First-principles data

formula; symmetry; system; method; remark; result; experiment
RuPdNi2Ge4; Pm; -; DFT-LDA; -; electronic DOS in a window of about ±0.2 eV centered on the Fermi energy 0.325 states/eV per atom; -
Hf2Mo2CN; Cmmm; +2% biaxial strain in the (010) plane; GGA-PBEsol; -; volume per atom 14.1 Å³ per atom; -
RuIr; R-3m; -; vdW-DF; -; calculated energy band gap 0.00 eV; -
Si2GeSb4; P21/m; -; SCAN; doubtful: it includes the strain energy of another functional's geometry; formation enthalpy 0.41 eV atom⁻¹; -
HfZrS4; -; sheet, +2% uniaxial strain in its plane, at right angles to a shortest lattice vector; PBE+SOC; -; E_vac − E_VBM 6.40 eV; -
ScInGaN3; C2/c; -; HSEsol; -; calculated energy band gap 2.58 eV; -
CoNiAs2; P-3m1; -1.6% uniaxial strain along [11-20]; PET-MAD-S 1.6 (machine-learned potential); -; "E_strain 1.865 meV per atom; uniaxial stress (+ tensile, − compressive) -2.589 GPa"; -
gallium(II) sulfide; F-43m; -; PBE+D3(BJ); -; "electronic DOS in a window of about ±0.2 eV centered on the Fermi energy 0.778 states/eV per atom; mean Fermi velocity ⟨v_F⟩ 3.778 10⁵ m/s; energy relative to the P-6m2 phase 451.1 meV per atom"; -
NiRuAl5; R3m; -; GGA-PBEsol; -; formation enthalpy -0.23 eV atom⁻¹; -
HfTa2Nb2C5; Cm; -; r2SCAN meta-GGA; -; electronic DOS in a window of about ±0.2 eV centered on the Fermi energy 0.298 states/eV per atom; -
NaO4I; I41/a; +1.2% uniaxial strain along [110]; DFT-LDA; -; volume per atom 12.9 Å³ per atom; unstrained NaO4I (I41/a): volume = 14.18 Å³/atom (diffraction)
mercuric sulfate; Pmn21; -; GGA-PBE; -; electron effective mass m* 0.36 m_e; -
calcite-type gallium borate; -; +3% biaxial strain in the (10-10) plane; r2SCAN meta-GGA; -; "cell length c 14.62 Å; D_calc 4.778 g/cm3; ⟨d_NN⟩ 1.502 Å; shortest center-to-vertex distance in the Ga coordination polyhedron 1.984 Å; longest Ga–neighbour distance in the first coordination sphere 2.077 Å; strain component in the direction normal to (10-10) -1.717 %"; unstrained GaBO3 (R-3c): a = 4.566, c = 14.176 Å (100 K, diffraction)
Ba2TiSnO6; P4/mmm; -1.2% uniaxial strain along [001]; r2SCAN meta-GGA; -; electron effective mass m* 0.39 m_e; -
CoNiGeSi; Pmn21; -2.4% biaxial strain in the (001) plane; GGA-PBE; doubtful; "shortest center-to-vertex distance in the Co coordination polyhedron 2.321 Å; longest Co–neighbour distance in the first coordination sphere 2.840 Å"; -
ordered Rb0.5Li0.5F; C2/c; -1% uniaxial strain along [100]; GGA-PBE; -; electron effective mass m* 0.54 m_e; -